{"formula": "tetragonal AsCa2In2Sb", "sg": "P4mm", "xc": "DFT (PBE)", "mass density [g/cc]": 4.708, "average nearest-neighbor distance [Å]": 2.870, "a-axis length [Å]": 5.069, "c lattice constant [Å]": 6.952, "average In-site bond length (first coordination sphere) [Å]": 3.246}
{"formula": "BiSb3Te6", "case": "sheet", "xc": "DFT (PBE)", "EA [eV]": 3.93}
{"formula": "hexagonal CoRu5", "sg": "P-6m2", "xc": "DFT (PBEsol)", "remark": "doubtful", "net magnetic moment μ [μB per atom]": 0.17}
{"formula": "trigonal Hf2MoN4Zr", "sg": "P3m1", "case": "+3.6% shear strain between [1-100] and [0001]", "xc": "DFT (PBEsol)", "D(E) averaged from about 0.2 eV below to about 0.2 eV above EF [states/eV per atom]": 0.392, "energy difference ΔE with respect to the unstrained lattice [meV per atom]": 6.922, "shear stress τ [GPa]": 5.446}
{"formula": "cubic AlN4Sc3", "sg": "P-43m", "case": "-1.5% uniaxial strain along [110]", "xc": "DFT (r2SCAN)", "volume per atom [A^3/atom]": 13.4}
{"formula": "monoclinic Mn3Pb2V3", "sg": "Pm", "xc": "DFT (PBE)", "remark": "doubtful", "calculated bandgap [eV]": 0.00}
{"formula": "hexagonal Co2H2Th", "sg": "P6/mmm", "xc": "r2SCAN+rVV10", "D(E) averaged from about 0.2 eV below to about 0.2 eV above EF [states/eV per atom]": 0.669}
{"formula": "Li3Sb", "sg": "Fm-3m", "xc": "DFT (PBEsol)", "mass density [g/cc]": 3.461, "average nearest-neighbor distance [Å]": 2.811, "a-axis length [Å]": 6.492, "mean Li-site bond distance (CN = 8) [Å]": 2.811, "experiment": "density = 3.29 g/cm³ (β), a = 6.56 Å (β, cubic)"}
{"formula": "tetragonal Hg2SSe", "sg": "P-4m2", "xc": "DFT (PBEsol)", "E_form [eV per atom]": -0.18}
{"formula": "tetragonal Ge3PbSi2", "sg": "I-4m2", "case": "Imm2 order", "xc": "DFT (PBE)", "volume per atom [A^3/atom]": 25.3}
{"formula": "orthorhombic Cs2O3Pb", "sg": "Cmcm", "xc": "DFT (PBE)", "remark": "doubtful: it includes the strain energy of another functional's geometry", "E_form [eV per atom]": -1.33}
{"formula": "trigonal yttrium monoiodide", "sg": "P-3m1", "xc": "r2SCAN+D3(BJ)", "a-axis length [Å]": 3.932, "c lattice constant [Å]": 10.62, "mass density [g/cc]": 5.041, "average nearest-neighbor distance [Å]": 3.108}
{"formula": "hexagonal C2SiW", "sg": "P63mc", "xc": "DFT (PBEsol)", "remark": "without LO-TO splitting", "highest-frequency Γ mode without LO–TO splitting [cm-1]": 781}
{"formula": "SrZrNi4P4", "sg": "C2/m", "case": "-0.5% biaxial strain in the (100) plane", "xc": "optB88-vdW", "D(E) averaged from about 0.2 eV below to about 0.2 eV above EF [states/eV per atom]": 0.321}
{"formula": "rhombohedral Al3As7Ga4", "sg": "R3m", "xc": "DFT (PBEsol)", "electron band mass [m_0]": 0.05}
{"formula": "MoWO6", "sg": "P4mm", "xc": "DFT (PBE)", "remark": "doubtful: the gap is so narrow that the bands may be inverted", "electron band mass [m_0]": 0.23}
{"formula": "monoclinic CoO4Pt2Zn", "sg": "P2/m", "xc": "DFT (PBEsol)", "shortest Co–neighbor distance in the first coordination shell [Å]": 1.864, "d_max from Co to its first coordination shell [Å]": 1.897}
{"formula": "ScVSe2Te2", "sg": "P-6m2", "xc": "PBE+D3(BJ)", "net magnetic moment μ [μB per atom]": 0.20}
{"formula": "rhombohedral CIn2O", "sg": "R3m", "xc": "DFT (PBE)", "D(E) averaged from about 0.2 eV below to about 0.2 eV above EF [states/eV per atom]": 0.209}
{"formula": "hexagonal InN2Sc", "sg": "P-6m2", "xc": "r2SCANh", "calculated lowest direct band-gap energy E_dir [eV]": 1.712}
{"formula": "monoclinic hafnium titanate", "sg": "Pc", "xc": "DFT (PBE)", "total (electronic + ionic) dielectric constant": 26.6, "experiment": "HfTiO4 (phase not stated): static permittivity = 34.6 (ceramic, furnace-cooled (low) form)"}
{"formula": "wurtzite GaN", "sg": "P63mc", "case": "+1.2% biaxial strain in the (11-20) plane", "xc": "DFT (PBE)", "(11-20) out-of-plane strain [%]": -0.659}
{"formula": "trigonal NbS2Se2W", "sg": "P3m1", "xc": "PET-OMat-S (machine-learned potential)", "remark": "doubtful: it includes the strain energy of another functional's geometry", "E_form [eV per atom]": -0.78}
{"formula": "orthorhombic CdMg2", "sg": "Cmcm", "case": "+1.6% uniaxial strain along [010]", "xc": "DFT (PBE)", "D(E) averaged from about 0.2 eV below to about 0.2 eV above EF [states/eV per atom]": 0.331, "energy difference ΔE with respect to the unstrained lattice [meV per atom]": 1.110, "σ (uniaxial, tension positive) [GPa]": 1.010}
{"formula": "hexagonal vanadium nitride", "sg": "P-6m2", "case": "on the lattice of TaN", "xc": "DFT (PBE)", "average nearest-neighbor distance [Å]": 2.238, "mean V-site bond distance (CN = 6) [Å]": 2.238}
{"formula": "rhombohedral AlGa", "sg": "R-3m", "xc": "DFT (PBEsol)", "D(E) averaged from about 0.2 eV below to about 0.2 eV above EF [states/eV per atom]": 0.398, "Fermi velocity averaged over the Fermi surface [10⁵ m/s]": 14.18}
{"formula": "wurtzite aluminum nitride", "case": "+0.5% uniaxial strain along [1-100]", "xc": "DFT (PBEsol)", "energy difference ΔE with respect to the unstrained lattice [meV per atom]": 0.241, "σ (uniaxial, tension positive) [GPa]": 1.583}
{"formula": "L12 Pt3Sn", "xc": "PBEsol+SOC", "D(E) averaged from about 0.2 eV below to about 0.2 eV above EF [states/eV per atom]": 0.289, "Fermi velocity averaged over the Fermi surface [10⁵ m/s]": 2.575}
{"formula": "SnAu", "sg": "P63/mmc", "xc": "WC", "E_form [eV per atom]": -0.06, "experiment": "formation enthalpy = -30.5 kJ/mol, or -0.158 eV per atom (at 273 K, by metal solution calorimetry)"}
{"formula": "BaBrI", "case": "sheet", "xc": "PBE+D3(BJ)", "remark": "doubtful", "ionisation energy [eV]": 7.13}
{"formula": "Heusler Co2MoSi", "sg": "Fm-3m", "xc": "vdW-DF-cx", "calculated bandgap [eV]": 0.00}
{"formula": "rhombohedral Mg2O6SiTi", "sg": "R3", "case": "+3% uniaxial strain along [0001], other dimensions held", "xc": "DFT (PBE)", "lowest zone-center optical phonon frequency (negative if imaginary) [cm-1]": 206.3}